Calculated properties

We ran DFT-HSE06 on HfSiO4 (Cmmm) (-2.4% biaxial strain in the (010) plane) and found that its longest distance from Hf to its first shell of neighbours is 2.092 Å and its strain normal to the (010) plane is 0.407 %.
When IrCoCu2Al6 (P3m1, #156) (under +6.75% shear between [0001] and [1-100]) is calculated with PBEsol+DMFT, the largest lasting moment of a d shell in the paramagnet is 0.083 μB, the largest instantaneous moment of a d shell is 1.304 μB and the mass enhancement of the quasiparticles is 1.088.
We ran GW (G0W0 from r²SCAN) on indium sesquioxide (In2O3) (C2/m, #12) and found that its calculated smallest direct gap is 1.766 eV. In the lab, In2O3 (bixbyite, Ia-3) shows a band gap of 2.9 eV (direct).
We ran MACE-MPA-0 (machine-learned potential) on Ni2Ge3Si (Aem2, #39) and found that its bulk modulus is 117 GPa.
When UGeSe (I4/mmm, #139) (ε_[001] = +1.5%, uniaxial) is calculated with HISS, the largest spin moment on one atom is 2.313 μB. Measurements on unstrained UGeSe (UGeTe type, I4/mmm) find an ordered moment of 0.3 μB (for U).
We ran DFT-HSE06 on B5PAs3Sb (R3m, #160) (under biaxial strain of +1% in the (0001) plane) and found that its calculated smallest direct gap is 2.134 eV.
When HfSn4Se7Te3 (P3m1, #156) is calculated with r²SCAN+rVV10, the calculated band gap is 0.0 eV.
When Ca2CdSb2 (Cmc2_1, #36) is calculated with DFT-PBEsol, the formation energy is -0.8 eV/atom.
We ran BLYP on K2PdNiH6 (P-3m1, #164) and found that its density of states within about 0.2 eV of the Fermi level is 0.070 states/eV per atom.
When La3Pd2O7 (I4/mmm, #139) is calculated with MACE-MPA-0 (machine-learned potential), the volume is 14 Å³/atom.
We ran DFT-HSE06 on V6SnSb (Pm-3) and found that its lowest optical phonon at the zone centre (negative if imaginary) is 99.27 cm⁻¹.
When CsYHgSe3 (Cmcm, #63) (under uniaxial strain of +1.5% in the [010] direction, other dimensions fixed) is calculated with M08-HX, the calculated band gap is 4.5 eV. Measurements on unstrained CsYHgSe3 (orthorhombic, Cmcm) find a band gap of 2.54 eV (single crystal, (001) face, measured on (001) crystal face).
We ran SCAN0 on Cs2CoSeSF (Cm, #8) (ε_[11-20] = +2%, uniaxial) and found that its calculated smallest direct gap is 2.887 eV.
When SnGeO4 (Cmmm, #65) is calculated with PBEsol0, the calculated smallest direct gap is 3.257 eV.
We ran DFT-r2SCAN on Pb4SSe2Te (P4/mmm) and found that its volume is 30 Å³/atom.
When SbS2 (C2/m, #12) is calculated with rev-vdW-DF2, the calculated smallest direct gap is 1.138 eV.
When WInO4 (Cmmm, #65) (ε_[010] = -2%, uniaxial) is calculated with DFT-r2SCAN, the volume is 12 Å³/atom.
We ran PET-OMAD-S (machine-learned potential) on BaNiBr6 (R-3m, #166) and found that its volume is 27 Å³/atom.
We ran DFT-r2SCAN on LaYAl2O6 (Pmma) (Pmma order with 67% unlike pairs) and found that its calculated band gap is 4.5 eV.
We ran DFT-r2SCAN on W5Ta (P4/mmm, #123) (under biaxial strain of +2% in the (001) plane) and found that its lattice constant a is 3.251 Å, its lattice constant c is 9.449 Å, its density is 18.30 g/cm³, its mean distance to the nearest neighbour is 2.777 Å, its shortest distance from Ta to its first shell of neighbours is 2.811 Å and its longest distance from Ta to its first shell of neighbours is 2.811 Å.
When tantalum(IV) selenide (TaSe2) (P4_2/mnm, #136) is calculated with DFT-r2SCAN, the volume is 23 Å³/atom. When TaSe2 (P63/mmc) is measured, the volume is 21.67 Å³/atom (diffraction).
When beta-oxygen (R-3m, #166) is calculated with optB88-vdW, the net magnetic moment is 1.0 μB/atom.
When dicalcium diarsenate (Ca2As2O7) (P-1, #2) is calculated with DFT-HSE06, the calculated band gap is 5.5 eV.
We ran EAM (force field) on Ti2CuAl (P2_1/m, #11) (ε_[100] = -2.4%, uniaxial) and found that its energy relative to the unstrained cell is 0.730 meV/atom and its uniaxial stress, positive in tension is -0.632 GPa.